DFT results

| Crystal | Symmetry | Case | Functional | Remark | Result | experiment |
|---|---|---|---|---|---|---|
| Mg4Zn2S4TeSe | Cm | - | PBEsol | - | volume 23.4 Å³/atom | - |
| Y3PBi2 | P-3m1 | (10-10) surface, 10.9 Å film | PBEsol | - | average nearest-neighbor distance 2.877 Å; separation of the film's two opposite outermost atomic planes 10.26 Å; minimum nearest-neighbour distance 2.621 Å | - |
| ordered GaSe0.75S0.25 | C2/m | two-dimensional crystal, 3 layers | rVV10 | - | me* 0.14 m_0 | - |
| MgTi2C | P63/mmc | - | r2SCAN | - | mean density of states in a window of roughly ±0.2 eV centred on EF 0.674 states/eV per atom | - |
| Y3Sc7 | C2/m | (010) surface, 4.7 Å film | PBEsol | - | surface energy σ 1.12 J m-2 | - |
| SrRuGe3(11-20) surface | P63/mmc | 9.2 Å film | r2SCAN | - | workfunction 4.08 eV | - |
| Na2TiTeO6 | R3 | F substituting for O (site 2 of 2), 1 in 18 | HSE06 | - | a 5.254 Å; lattice parameter c 15.85 Å; ΔV/V (per-atom volumes) 2.030 % | - |
| Hf3ScZn2Al6 | R3m | - | PET-OMAD-S (machine-learned potential) | - | bulk modulus 107 GPa | - |
| FePdTe4 | P2/m | - | TM | - | magnetic moment per atom 0.10 μ_B/atom | - |
| SrAu2Ga2 | P4/nmm | neutral point defect v_Au (4-fold site), 30-atom cell | r2SCAN | - | mean radial displacement of the defect's first coordination shell (positive outward) -0.055 Å; largest displacement magnitude among host-lattice atoms 0.175 Å | - |
| Ta3W2Mo2 | P-1 | - | TM | doubtful: it includes the strain energy of another functional's geometry | E_form -0.08 eV atom⁻¹ | - |
| Zn8S4Se3Te | Pmm2 | neutral point defect v_Zn (site 5 of 5), 32-atom cell | r2SCAN+rVV10 | - | calculated largest gap near EF 1.817 eV; calculated highest occupied to lowest unoccupied eigenvalue gap 0.000 eV | - |
| FeB4(10-10) surface | P63/mmc | 4.9 Å film | r2SCAN | - | magnetic moment per atom 0.49 μ_B/atom | - |
| Nb3Si2 | P4/mbm | (101) surface, 10.8 Å film | r2SCAN | - | average nearest-neighbor distance 2.518 Å; separation of the film's two opposite outermost atomic planes 10.15 Å; minimum nearest-neighbour distance 2.380 Å | - |
| Bi2Si2O7 | C2/m | Ge substituting for Si, 1 in 6 | LDA | doubtful: it includes the strain energy of another functional's geometry | ΔE_sub 3.86 eV | - |
| Sr3Pd7Si2 | C2/m | point defect As_Si, 1 in 6 | r2SCAN | - | mean density of states in a window of roughly ±0.4 eV centred on EF 0.374 states/eV per atom | - |
| Mg2VBr6 | C2/m | two-dimensional crystal, 1 layer | PET-OMat-S+D3(BJ) (machine-learned potential) | - | cleaving energy 0.22 J m-2 | - |
| TiPdZn2(110) surface | F-43m | 8.6 Å film | HSE06 | - | workfunction 4.36 eV | - |
| Cu2P | P4/nmm | (101) surface, 12.2 Å film | PET-MAD-S 1.6 (machine-learned potential) | - | surface energy σ 0.69 J m-2 | - |
| SrCaNi4Sn2 | P-6m2 | - | rev-vdW-DF2 | - | mean density of states in a window of roughly ±0.4 eV centred on EF 0.665 states/eV per atom | - |
| SrScAgSSe2(110) surface | Cmcm | 3.8 Å film | HSE06 | - | surface energy σ 0.58 J m-2 | - |
| Y2Cu3AlGa | Cm | - | HSE06 | - | mean density of states in a window of roughly ±0.4 eV centred on EF 0.414 states/eV per atom; maximum zone-centre phonon frequency ω_max of the modelled cell 298.9 cm-1; mixing enthalpy with respect to C2/m Y2Cu3Ga2 and C2/m Y2Cu3Al2 2.365 meV/atom | - |
| FeZn2Ga6 | P-62m | - | MS-B86bl | - | mean density of states in a window of roughly ±0.4 eV centred on EF 0.530 states/eV per atom | - |
| Ti2TaW2Mo4 | C2/m | (001) surface, 13.4 Å film | PBEsol | - | surface energy σ 2.80 J m-2 | - |
| stibnite Sb2S3 | - | point defect In_Sb (5-fold site), 1 in 16 | B3PW91 | - | calculated largest gap near EF 2.029 eV; calculated highest occupied to lowest unoccupied eigenvalue gap 2.029 eV | undoped Sb2S3 (orthorhombic stibnite, Pnma): band gap = 1.7 eV (single crystal, optical absorption) |
| Nb3Te4 | P63/m | point defect Pb_Nb, 1 in 12 | r2SCAN | - | ΔE_sub 2.24 eV | - |
| Na2TlPO4 | I-42m | point defect N_O, 1 in 16 | r2SCAN | - | a 5.588 Å; lattice parameter c 7.436 Å; mean distance between the dopant and the closest atom 1.651 Å; ΔV/V (per-atom volumes) 0.184 % | - |
| BaMnPtO6(11-20) surface | P312 | 10.2 Å film | r2SCAN+rVV10 | - | surface energy σ 1.07 J m-2 | - |
| TiVO4(010) surface | P21/m | 11.0 Å film | LDA+U | - | EA 4.90 eV | - |
| NiCuS4 | C2/c | - | LDA | - | mean density of states in a window of roughly ±0.4 eV centred on EF 0.530 states/eV per atom | - |
| Ba2Pt2In(010) surface | C2/c | 12.4 Å film | PBEsol | - | mean density of states in a window of roughly ±0.2 eV centred on EF 0.533 states/eV per atom | - |
| Ni2GeSi | P21/m | - | PBEsol | - | mean density of states in a window of roughly ±0.2 eV centred on EF 0.265 states/eV per atom | - |